Computed values

Within DFT-HSE06, rhombohedral Ba3SrPt3 (#148) (remark: doubtful: it includes the strain energy of another functional's geometry) is found to have an E_f of -0.75 eV atom⁻¹.
In experiments on Mo2Se3Te (alloy, P63/mmc), the optical gap is 1.42 eV (1 layer, photoluminescence peak). A sheet of Mo2Se3Te (C2/m) (2 layers) was studied in rVV10, where its computed Eg equals 0.84 eV.
The point defect Te_{Hf}× (3-fold site) in trigonal Hf3S4Te2 (#164) (supercell size: 36 atoms, reference: pure elements) was studied in rVV10, where its formation enthalpy equals 4.05 eV.
Within DFT-HSE06, the point defect Pb_{Si} (4-fold site) in orthorhombic La2Cu4ZnSi3 (#21) (1-in-9 replacement) is found to have a substitution energy E_sub of 0.44 eV.
The point defect Nb_{Zr} (15-fold site) in orthorhombic Zr3IrN (#63) (1-in-18 replacement) was studied in PET-OMat-S (machine-learned potential), where its substitution energy E_sub equals 0.88 eV.
Within DD-r2SCANH, the point defect Ru_{Mg} in tetragonal magnesium dicarbide (MgC2) (#136) (x_Ru = 25%) (remark: doubtful: the moment doesn't fit the electron count, so bands are partly filled on this k-mesh) is found to have a computed largest energy gap near the Fermi level of 0.203 eV, a computed ε(lowest unoccupied) − ε(highest occupied) of 0.000 eV, a net spin magnetisation per cell of 0.667 Bohr magnetons and a highest spin magnetic moment among all atomic sites of 0.708 Bohr magnetons.
Within DFT-r2SCAN, the (101) face of tetragonal V5WRu4 (#123) (d_slab = 11.7 Å) is found to have a WF of 4.05 eV.
In experiments on undoped MgB7 (Imma), the band gap is 1.9 eV (single crystal, UV-vis spectroscopy). Ga substituting for B (site 5 of 5) in MgB7 (Imma) (1 in 56) was studied in r2SCAN+D3(BJ), where its computed largest energy gap near the Fermi level equals 1.471 eV and its computed ε(lowest unoccupied) − ε(highest occupied) equals 1.471 eV.